DFT results

## KCrS2 (R3m, rhombohedral), Pt replacing Cr (Pt_Cr), substituted fraction x = 1/7
HSE06 results
computed largest energy gap near the Fermi level: 1.448 eV
computed electronic gap between occupied and empty levels: 0.771 eV
net μ_spin per cell: 17 μB
largest single-site spin moment (m_max): 3.086 μB

## KSnBr3 (Cmcm, orthorhombic), neutral interstitial K (K_i), periodic cell with 30 atoms
r2SCAN results
computed largest energy gap near the Fermi level: 2.450 eV
computed electronic gap between occupied and empty levels: 0.000 eV

## GaAl3P2As2 (Amm2, orthorhombic), Ge replacing As (Ge_As), substituted fraction x = 1/8
HSE06 results
computed largest energy gap near the Fermi level: 1.234 eV
computed electronic gap between occupied and empty levels: 0.000 eV

## Sc6ZnSnN8 (P-42m, tetragonal)
HSE06 results
computed largest energy gap near the Fermi level: 2.708 eV
computed electronic gap between occupied and empty levels: 2.708 eV

## Al6PAs3Sb2 (Pm, monoclinic), Sn replacing Al (Sn_Al) (site 2 of 6), dopant: Sn, 4.17%
TASK results
computed largest energy gap near the Fermi level: 1.621 eV
computed electronic gap between occupied and empty levels: 0.000 eV

## Al4PAs3 (Pm), neutral As vacancy (site 3 of 3), 32-atom cell
HSE06 results
computed largest energy gap near the Fermi level: 0.915 eV
computed electronic gap between occupied and empty levels: 0.644 eV
net μ_spin per cell: 1 μB
largest single-site spin moment (m_max): 0.071 μB

## HfTi2GeO8 (Immm, orthorhombic), P replacing O (P_O) (next to 1 Hf and 2 Ti), substituted fraction x = 1/32
Hartree-Fock results
remark: doubtful: the cell isn't fully relaxed
computed largest energy gap near the Fermi level: 10.09 eV
computed electronic gap between occupied and empty levels: 10.09 eV

## ZnSnSb2 (I-42d), Be substituting for Zn, 1 in 8
HSE06 results
computed largest energy gap near the Fermi level: 0.618 eV
computed electronic gap between occupied and empty levels: 0.618 eV
experimental value: undoped ZnSnSb2 (I-42d): band gap = 0.4 eV